HSE06 gives zinc-blende InSb a calculated minimum direct band gap of 0.29 eV. Experimentally, it has a band gap of 0.17 eV (298 K).
PBEsol, Reuss's bound, as under hydrostatic pressure gives CuCa<sub>2</sub>O<sub>3</sub> (Immm, no. 71) a compression modulus of 117 GPa.
BLYP predicts that chalcopyrite InCuSe<sub>2</sub> (I-42d, no. 122) has a polycrystalline shear modulus G of 20.9 GPa, a polycrystalline elastic modulus E of 54.2 GPa, a ν (polycrystalline) of 0.293, an elastic stiffness c11 of 60.7 GPa, an elastic stiffness c12 of 35.1 GPa and an elastic stiffness c13 of 35.1 GPa. In the lab, it shows a shear modulus of 21.81 GPa (polycrystal, 295 K, from pulse-echo speeds of sound), a Young's modulus of 68.8 GPa (chalcopyrite, ultrasound) and a Poisson's ratio of 0.35 (polycrystal, 295 K, from pulse-echo speeds of sound).
r2SCAN predicts that InF3 (R-3c) has a unit-cell edge length a of 5.291 Å and a lattice parameter c of 14.607 Å. In the lab, it shows a = 5.419, c = 14.43 Å (VF3 type).
PBEsol gives YbNaS<sub>2</sub> (R-3m, no. 166) an atomic volume of 21 Å³ per atom. In experiments on it, the volume is 21.68 Å³/atom (293 K, diffraction).
PBE0 predicts that ilmenite BiNaO<sub>3</sub> has an atomic volume of 14 Å³ per atom. Experiment gives it a volume of 14.30 Å³/atom (diffraction).
r2SCAN0 predicts that Al<sub>2</sub>Co<sub>3</sub>Si<sub>3</sub>O<sub>12</sub> (Ia-3d, no. 230) (remark: in its own antiferromagnetic order) has a magnetic moment per atom of 0.0 Bohr magnetons per atom.
optB88-vdW gives chalcostibite CuSbS<sub>2</sub> a heat of formation of -0.3 eV/atom. Experimentally, CuSbS2 (Pnma) has a formation enthalpy of -126.9 kJ/mol (powder, 298 K, EMF with a Cu+ solid electrolyte).
r2SCAN predicts that cubic PbCsCl<sub>3</sub> (Pm-3m, no. 221) has an E<sub>coh</sub> of 3.23 eV/atom.
r2SCAN0 gives Ni2MnGa (Fm-3m) an atomic volume of 12 Å³ per atom.
vdW-DF-cx predicts that lawrencite (FeCl<sub>2</sub>) has a spin contribution to the Fe magnetic moment of 3.41 μB. Measurements on FeCl2 (R-3m) find an ordered moment of 4.4 μB (hexagonal, for Fe, neutron diffraction).
r2SCAN+D3 gives AgLaSb<sub>2</sub> (P4/nmm, no. 129) a heat of formation of -0.9 eV/atom.